Computed values

Compound & Space group & Case & Functional & Remark & Result & experiment \\
\hline
Fe4IrAl5 & - & (110) film, about 8 Å thick & HSE12 & - & magnetic moment 1.06 μB per atom & - \\
ordered Mg$_{0.5}$Hg$_{0.5}$I & R$\bar{3}$m, rhombohedral & (11$\bar{2}$0)-oriented surface, film 12.3 angstroms in thickness & sX-LDA & - & electron affinity 3.53 eV & - \\
SnAgY$_2$ & P4/mmm, tetragonal & - & rMS-RPBEl & - & formation energy -0.58 eV per atom & - \\
W$_2$Nb$_2$S$_5$Te$_3$ & Cm, monoclinic & Cl at the S position (site 2 of 5), 1 out of 10 & rVV10 & doubtful: the cells may differ in a second way, such as a distortion that only some of them made, so their differences needn't come from the stated change & density of states within about 0.4 eV of the Fermi level 0.402 states/eV per atom & - \\
VSr$_2$N$_3$ & C2/c, monoclinic & - & DFT (PBEsol) & - & formation energy -1.24 eV per atom & - \\
Ti3MoCo2Si3 & Amm2 & Mn substituting for Ti (site 2 of 2), 1 in 12 & DFT (r2SCAN) & doubtful & net spin moment of the cell 2.518 μB & - \\
Ga5P3As2 & Imm2 & - & hybrid DFT (HSE06) & - & computed band gap 2.01 eV & GaAs0.4P0.6 (alloy, F-43m): band gap = 2.1 eV (300 K) \\
NaRbS & P4/nmm, tetragonal & (100)-oriented surface, film 7.0 angstroms in thickness & DFT (PBEsol) & - & surface energy 0.41 J/m² & - \\